With DFT (PBEsol), we obtain for a neutral Ge antisite on the Pd site (4-fold site) in CaPd₂GeSi in P4/nmm, no. 129 (pure-element reservoirs, 40-atom supercell) a formation enthalpy of 0.92 eV.

With DFT (PBEsol), we obtain for Bi substituting for Al (site 3 of 3) in WAl5 in P6322 (1 in 30) a substitution energy E_sub of 2.70 eV.

With HSE06 hybrid DFT, we obtain for Cu substituting for Zn in ilmenite-type ZnGeO3 in R-3 (1 in 8) (remark: doubtful: it includes the strain energy of another functional's geometry) a substitution energy E_sub of 2.07 eV.

Calculations on the Hf₅Ru₄In (110) surface in P4/mmm, no. 123 (4.5 Å thick layer) with DFT (PBEsol) yield a surface energy σ of 2.02 J m⁻².

With MS1, we obtain for Ir-site Co in IrPd₇ in Fm3̄m, no. 225 (1 out of 4) (remark: doubtful: it includes the strain energy of another functional's geometry) a substitution energy E_sub of -0.57 eV.

With r2SCAN+rVV10, we obtain for PdCoO₂ delafossite a DOS within ~0.4 eV of EF of 0.174 states/eV per atom.

Calculations on the Ca₂AuO₂Br (112̄0) surface in R3̄m, no. 166 (7.5 Å thick layer) with HSE06 hybrid DFT yield a CBM depth below vacuum of 1.53 eV.

With optPBE-vdW, we obtain for an isolated sheet of 4H-silver monoiodide (1 monolayer) a calculated bandgap energy of 2.00 eV. When bulk AgI (cubic) is measured, the band gap is 2.8 eV.

Calculations on a neutral Au antisite on the Bi site in Pd₃AuBi₂Sb₆ in R3̄, no. 148 (supercell of 48 atoms) with SCAN+rVV10 yield a DOS within ~0.4 eV of EF of 0.392 states/eV per atom.

With DD-r2SCANH, we obtain for Se-site As in CsHg₂InSe₄ in I222, no. 23 (1 out of 16) a calculated maximum gap around the Fermi energy of 2.389 eV, a calculated E_LUMO − E_HOMO of 2.389 eV, a total spin moment per cell of 1 Bohr magnetons and a maximum site-projected spin moment of 0.407 Bohr magnetons.

Calculations on Fe₂Ga in P2₁/m, no. 11 with PBEsol+DMFT yield a calculated bandgap energy of 0.00 eV.

Calculations on Ru-site Fe in MgRuIn₂ in Cmcm, no. 63 (1 out of 6) with r2SCAN meta-GGA yield an a of 3.301 angstrom, a unit-cell edge length b of 10.73 angstrom, a unit cell dimension c of 8.828 angstrom, an average of the 11 shortest interatomic distances from the doping site of 2.932 angstrom and a relative change in mean atomic volume of -0.289 %.

Calculations on MnFeB₂ in Pmc2₁, no. 26 with r2SCAN meta-GGA yield a DOS within ~0.4 eV of EF of 0.456 states/eV per atom, a spin polarisation of the electronic states near the Fermi level of -12.64 % and a maximum site-projected spin moment of 2.327 Bohr magnetons.

With DFT (PBEsol), we obtain for Ca₃Lu₄O₉ in R3, no. 146 a compression modulus of 131 GPa.

With DD-r2SCANH, we obtain for tetragonal LaVO4 in I41/amd a calculated maximum gap around the Fermi energy of 5.791 eV and a calculated E_LUMO − E_HOMO of 5.791 eV. When LaVO4 (monoclinic monazite, P21/c) is measured, the band gap is 3.5 eV (powder).

Calculations on the neutral Ag vacancy in Mg₃La₄Ag in P4/mmm, no. 123 (pure-element reservoirs, 32-atom supercell) with HSE06 hybrid DFT (remark: doubtful: it includes the strain energy of another functional's geometry) yield a formation enthalpy of 1.31 eV.

Calculations on the (100) surface of BaZn2InSn in P4/nmm (4.6 Å film) with r2SCAN meta-GGA yield an average nearest-neighbor distance of 2.865 angstrom, a film thickness measured between the outermost atomic centers of 2.540 angstrom and a minimum nearest-neighbour distance of 2.703 angstrom.

Calculations on the B19 TiAu (100) surface in Pmma, no. 51 (13.8 Å thick layer) with HSE06 hybrid DFT yield a DOS within ~0.2 eV of EF of 0.475 states/eV per atom, a spin polarisation of the electronic states near the Fermi level of -2.43 % and a maximum site-projected spin moment of 1.244 Bohr magnetons.

With DFT-LDA, we obtain for an isolated sheet of Nb₃SBr₇ in P3m1, no. 156 (N = 2 layers) (remark: doubtful) an ionization potential of 6.12 eV.

With r2SCAN+rVV10, we obtain for O-site Cl (next to 2 Cu) in Sr₂CuO₃ (distrontium copper trioxide) in Immm, no. 71 (1 out of 15) (remark: doubtful: it includes the strain energy of another functional's geometry) a substitution energy E_sub of 2.46 eV.

Calculations on Ge-site Si (site 1 of 2) in YGe₂NbO₈ in I4̄m2, no. 119 (1 out of 8) with HSE06 hybrid DFT yield a calculated maximum gap around the Fermi energy of 4.483 eV and a calculated E_LUMO − E_HOMO of 4.483 eV.

Calculations on the Ca₂LaGa₆ (101̄0) surface in P6/mmm, no. 191 (19.1 Å thick layer) with HSE06 hybrid DFT (remark: doubtful: it includes the strain energy of another functional's geometry) yield a surface energy σ of 1.22 J m⁻².

Calculations on the (11-20) surface of CaZn in R-3m (6.5 Å film) with HSE06 hybrid DFT yield a work function Φ of 3.16 eV.

With r2SCAN meta-GGA, we obtain for the TlCuBiCl₆ (100) surface in C2, no. 5 (10.4 Å thick layer) a magnetic moment of 0.11 μB/atom.

Calculations on the Mg₂GeSiO₆ (010) surface in P2₁/c, no. 14 (5.0 Å thick layer) with PBEsol+D3(BJ) (remark: doubtful: it includes the strain energy of another functional's geometry) yield a surface energy σ of 1.90 J m⁻².

Calculations on a substitutional Mn atom in hexagonal close-packed metallic silver (1 out of 36) with GAM yield a DOS within ~0.4 eV of EF of 0.278 states/eV per atom, a spin polarisation of the electronic states near the Fermi level of -5.62 % and a maximum site-projected spin moment of 4.267 Bohr magnetons.

Calculations on the neutral Sn vacancy (site 1 of 6) in Sn₆GeSi₃ in R3m, no. 160 (supercell of 30 atoms) with DFT (PBEsol) (remark: doubtful: it relaxed to a cell whose proportions differ from the given one's by over 8%) yield a DOS within ~0.4 eV of EF of 0.268 states/eV per atom.

Calculations on Y substituting for Sn in δ-AuSn in P63/mmc (25% Y) with r2SCAN meta-GGA yield a DOS within ~0.4 eV of EF of 0.407 states/eV per atom.

With MS0, we obtain for a neutral H interstitial defect in SrCa₂CuF₈ in P1̄, no. 2 (supercell of 36 atoms) a total spin moment per cell of 2 Bohr magnetons and a maximum site-projected spin moment of 0.651 Bohr magnetons.

With r2SCAN meta-GGA, we obtain for SrAgAuSnS₄ in C2, no. 5 a calculated density of 5.307 g/cc, an average nearest-neighbor distance of 2.464 angstrom, an a of 9.724 angstrom, a unit-cell edge length b of 7.758 angstrom, a unit cell dimension c of 6.791 angstrom and a ∠(a, c) of the conventional cell of 128.6 degrees.

With HSE06 hybrid DFT, we obtain for the In₄GaP₂As₃ (100) surface in C2, no. 5 (9.3 Å thick layer) an ionization potential of 4.79 eV.

With r2SCAN meta-GGA, we obtain for Sn-site Li in Ti₃Sn in Pm3̄m, no. 221 (1 out of 8) a substitution energy E_sub of 2.40 eV.